Computed values

Compound  Space group  System  Theory  Remark  Result  experiment
AuAgPdSn  P3m1  -  r2SCAN  doubtful: it includes the strain energy of another functional's geometry  ΔHf 0.1 eV/atom  -
Sr₂RuSnO₆  P4/mmm, tetragonal  at a pressure of 8 GPa  SCAN  not the ground state; doubtful  near-EF spin polarization -98.03 %; maximum atom-resolved spin moment 1.386 Bohr magnetons  -
Cs2NaBiF6  Fm-3m  -  optB88-vdW  -  VRH shear modulus G 23.10 GPa; polycrystalline Young's modulus (Hill) 58.82 GPa; elastic stiffness constant C11 81.06 GPa; elastic stiffness constant C12 24.33 GPa; elastic stiffness constant C44 20.13 GPa  -
SnSiO₄  Pc, monoclinic  biaxially strained by +4.5% in the (001) plane  PET-OMAD-S (machine-learned potential)  -  energy difference ΔE with respect to the unstrained lattice 6.367 meV per atom; average in-plane stress (tensile positive) 1.371 GPa  -
rocksalt titanium carbide  -  -  r2SCAN  -  ΔHf -1.0 eV/atom  formation enthalpy -184.5 kJ/mol, or -0.9561 eV/atom (298 K)
PbO  -  sheet, +1.5% biaxial strain in its plane  MACE-MPA-0 (machine-learned potential)  without LO-TO splitting  highest Γ-point phonon frequency 397 cm⁻¹  -
yttrium tantalate (YTaO₄)  C2/m, monoclinic  -  PBEsol  -  ΔHf -3.3 eV/atom  YTaO4 (M' monoclinic, P2/c): formation enthalpy -2067 kJ/mol (powder, 298 K, oxide melt solution calorimetry with literature oxide enthalpies)
W2Mo2S5Se3  Pm  -1.2% uniaxial strain along [100]  PBE+D3(BJ)  -  electron band mass 0.67 m_e  -
MgFeO2  R-3m  -0.8% biaxial strain in the (0001) plane  PBE  -  density of states within about 0.2 eV of the Fermi energy 0.404 states/eV per atom; mean carrier speed at the Fermi energy 2.008 10⁵ m/s; near-EF spin polarization -100 %; maximum atom-resolved spin moment 3.551 Bohr magnetons  -
cubic tantalum carbide  -  +2% uniaxial deformation along [111]  LDA  -  density of states within about 0.2 eV of the Fermi energy 0.328 states/eV per atom; mean carrier speed at the Fermi energy 9.185 10⁵ m/s  -
Al2BiSe4  P4/nnc  -  LDA  -  electron band mass 0.41 m_e  -
BaPb  Cmcm, orthorhombic  biaxially strained by +0.8% in the (001) plane  rSCAN  -  density of states within about 0.2 eV of the Fermi energy 0.366 states/eV per atom  -
thallium lead iodide (TlPbI₃)  Pm3̄m, cubic  -  PET-OMAD-S (machine-learned potential)  -  K0 20 GPa  -
TaNbN₂  P6̄, hexagonal  biaxially strained by -1.5% in the (0001) plane  PBEsol  -  relative change in the (0001) interplanar spacing 0.834 %  -
niobium dioxide (NbO₂)  I4₁/a, tetragonal  -  PBEsol  -  ΔHf -2.7 eV/atom  NbO2 (tetragonal, I41/a): formation enthalpy -807 kJ/mol (298 K)
Ga₅P₂As₃  R3m, rhombohedral  -  HSEsol  -  theoretical VBM–CBM gap 1.7 eV  GaAs0.6P0.4 (alloy, F-43m): band gap 1.91 eV (300 K)
LiNbTeO6  R3  -  PBE  -  density 5.079 g/cm3; mean distance to the closest neighbouring atom 1.935 Å; a 5.189 Å; Te-site bond length averaged over the 6 nearest neighbours 1.941 Å  -
wurtzite aluminum antimonide  -  biaxially strained by -1.2% in the (112̄0) plane  PBE  -  a 4.364 Å; unit-cell edge length c 7.146 Å; density 4.151 g/cm3; mean distance to the closest neighbouring atom 2.676 Å; minimum first-shell coordination distance d_min of Al 2.676 Å; longest center-to-vertex distance in the Al coordination polyhedron 2.687 Å  unstrained AlSb (zinc blende, F-43m): density 4.24 g/cm³
Pt₃SSe₅  P3m1, trigonal  -  PBEsol  doubtful: it includes the strain energy of another functional's geometry  ΔHf -0.4 eV/atom  -
LaRu2Ge2  I4/mmm  -  PW91  -  density of states within about 0.2 eV of the Fermi energy 0.455 states/eV per atom  -
RbLiTa₂O₆  Pmm2, orthorhombic  -  SevenNet-0 (machine-learned potential)  -  VRH shear modulus G 75.68 GPa; polycrystalline Young's modulus (Hill) 191.4 GPa  -
PbZnSe2  R-3m  -3.6% biaxial strain in the (0001) plane  revPBE+D3(BJ)  -  energy difference ΔE with respect to the unstrained lattice 18.73 meV per atom; average in-plane stress (tensile positive) -3.747 GPa  -
ZrReS4  P-6m2  -  LDA  doubtful  magnetization M 0.0 μB/atom  -
Ag₂TaNbO₆  R3, rhombohedral  biaxially strained by +1% in the (0001) plane  HSE06@PBE  -  theoretical lowest direct bandgap 3.922 eV  -
perovskite barium stannate  -  -  PET-OMAD-S (machine-learned potential)  -  longitudinal wave velocity of the polycrystalline aggregate 6.149 km s⁻¹; transverse sound velocity vt of the polycrystalline aggregate 3.627 km s⁻¹; ΘD (elastic) 495.9 K  longitudinal speed of sound 6150 m/s (cubic, single crystal, 298 K), transverse speed of sound 3333 m/s, or 3.333 km/s (cubic, single crystal, 298 K), Debye temperature 522 K (polycrystal, 95% dense, from elastic constants, ultrasonic pulse-echo sound speeds)
YLuH₆O₆  P6̄, hexagonal  -  MACE-MPA-0 (machine-learned potential)  doubtful: the cell is unstable against strain in DFT  VRH shear modulus G 23.84 GPa; polycrystalline Young's modulus (Hill) 64.57 GPa; elastic stiffness constant C11 89.72 GPa; elastic stiffness constant C12 45.71 GPa; elastic stiffness constant C13 68.17 GPa; elastic stiffness constant C33 175.5 GPa  -
Ba₂NbSnO₆  P4/mmm, tetragonal  (001)-plane biaxial strain: -2.25%, cell clamped out of plane  PBEsol  -  mean distance to the closest neighbouring atom 2.194 Å  -
BaSrHf₂O₆  P4/mmm, tetragonal  biaxially strained by +1% in the (100) plane  PBEsol  -  energy difference ΔE with respect to the unstrained lattice 3.186 meV per atom; average in-plane stress (tensile positive) 3.810 GPa  -
InAlO3  C2/m  -  PBEsol  doubtful  hole eff. mass (directional harmonic avg.) 0.863 m_e  -
NaVS2  P-3m1  -  r2SCAN  -  ΔHf -1.3 eV/atom  -
KLaHf₂O₆  P4/mmm, tetragonal  -  HSE06@PBE  -  theoretical VBM–CBM gap 5.2 eV  -
InB2N2Sb  P3m1  at 6 GPa  PBEsol+D3(BJ)  -  density of states within about 0.2 eV of the Fermi energy 0.128 states/eV per atom  -